With HSE06+D3, we obtain for InGaS3 [Cmc21, orthorhombic] a cell volume per atom of 23 Å³ per atom. With MACE-MPA-0 (machine-learned potential), we obtain for AlSn [P-6m2, hexagonal] a cell volume per atom of 23 Å³ per atom. With BEEF-vdW, we obtain for Al4As3Sb [P-4m2] a cell volume per atom of 25 Å³ per atom. Calculations on Hg6S5Se [C222, orthorhombic] (on the lattice of Cd6S5Se) with HSE06 hybrid DFT yield a computed E_g^dir of 0.295 eV. Calculations on NiAu2InBi [P3m1, trigonal] (on the lattice of PdAu2InBi) with GGA-PBEsol yield a computed band gap of 0.0 eV. With rev-vdW-DF2, we obtain for CaPbCl4 [C2/m, monoclinic] (remark: doubtful) a hole effective mass (harmonic mean over directions) of 0.924 mₑ. Calculations on Pd3SeS3Te2 [P3m1, trigonal] (on the lattice of Pt3SeS3Te2) with DFT-LDA yield a DOS within ~0.2 eV of E_F of 0.475 states/eV per atom. Calculations on LaLuO3 [P3m1] (-0.75% uniaxial strain along [11-20]) with GGA-PBEsol yield a strain energy of 0.059 meV per atom and a σ_uniaxial (tensile > 0) of -0.158 GPa. With r2SCAN+D3(BJ), we obtain for C18H8N4O2 [C2/m, monoclinic] (-2% uniaxial strain along [100]) a cell volume per atom of 10 Å³ per atom. Experimentally, unstrained C18H8N4O2 (C2/m) has a volume of 10.04 Å³/atom (296 K, diffraction). With GGA-PBEsol, we obtain for MnAuCoGe [F-43m, cubic] (on the lattice of MnRhCoGe) a magnetic moment per atom of 1.0 Bohr magnetons per atom. With r2SCAN meta-GGA, we obtain for Ge7S2SeTe4 [R3m, rhombohedral] (+0.8% biaxial strain in the (0001) plane) a lattice parameter a of 4.069 angstrom, a c lattice constant of 74.25 angstrom, a density of 5.436 g/cm^3, a mean distance to the closest neighbouring atom of 2.716 angstrom, a distance from germanium to the closest atom in its first coordination shell of 2.589 angstrom and a distance from Ge to its farthest first-shell neighbor of 3.265 angstrom. Calculations on Sr3MnN3 [P63/m, hexagonal] (spins ferromagnetic) with GGA-PBEsol yield a magnetic moment per atom of 0.2 Bohr magnetons per atom. With HSE06 hybrid DFT, we obtain for MnPd4Ni [P-1] a DOS within ~0.4 eV of E_F of 0.370 states/eV per atom, a spin polarisation of the electronic states near the Fermi level of -15.84 % and a highest spin moment of any atom of 4.404 μ_B. Calculations on ordered CaAl1.5Ga2.5 [P2, monoclinic] with HSE12+SOC yield a DOS within ~0.2 eV of E_F of 0.119 states/eV per atom. With r2SCAN meta-GGA, we obtain for TaNbCo3Al3 [P4mm] (+1% biaxial strain in the (001) plane) a strain energy of 1.640 meV per atom and an average of the two in-plane principal stresses (tension taken as positive) of 1.939 GPa. With PET-OMat-S (machine-learned potential), we obtain for TaAgCu [P4/nmm, tetragonal] (-1.5% uniaxial strain along [100]) a cell volume per atom of 16 Å³ per atom.